DFT results

1. CuSeO3 (No. 11): PBEsol density of states within about 0.4 eV of the Fermi level 0.460 states/eV per atom, spin polarisation near the Fermi level -16.16 %, largest spin moment on one atom 0.381 μB [measured: CuSeO3 (monoclinic, P21/c): ordered moment 0.46 μB (for Cu, 1.5 K, neutron diffraction)]
2. Y3CdAl3Ge2 (No. 189): PBEsol formation energy -0.60 eV/atom
3. Mg4Mn4Sn2SiGe (Imm2): HSE06 density of states within about 0.4 eV of the Fermi level 0.261 states/eV per atom, spin polarisation near the Fermi level -12.36 %, largest spin moment on one atom 4.279 μB, energy of mixing from Mg4Mn4Si3Ge and Mg4Mn4Sn3Ge in the I4mm structure 12.54 meV/atom
4. TiMoGe2Si2 (C2): r²SCAN resistivity at 300 K 53.1 μΩ cm
5. AgCuCdSiTe4 (No. 82), +2% biaxial strain in the (110) plane: r²SCAN+SOC energy relative to the unstrained cell 5.951 meV/atom, mean in-plane stress, positive in tension 1.582 GPa
6. CaRuPb2O6 (No. 148): SevenNet-l3i5 (machine-learned potential) elastic constant C44 35.25 GPa, Poisson's ratio (Hill average) 0.328, longitudinal speed of sound in a polycrystal 4.440 km/s, transverse speed of sound in a polycrystal 2.245 km/s, elastic Debye temperature 307.6 K
7. Mo4CuAl3 (No. 156): PBEsol density of states within about 0.2 eV of the Fermi level 0.779 states/eV per atom
8. InAl3N2As2 (No. 156): HSE12s density of states within about 0.2 eV of the Fermi level 0.037 states/eV per atom, shear modulus (Hill average) 46.23 GPa, Young's modulus (Hill average) 121.3 GPa, elastic constant C11 160.9 GPa, elastic constant C12 82.70 GPa, elastic constant C13 66.40 GPa